AuCd (P31m): theory against experiment

Volume
- expt.: 18.32 Å³/atom (diffraction)
- calculated, r²SCAN: 18.81 Å³/atom

Density
- expt.: 14.02 g/cm³ (trigonal, 298 K, X-ray density, X-ray diffraction)
- calculated, r²SCAN: 13.66 g/cm³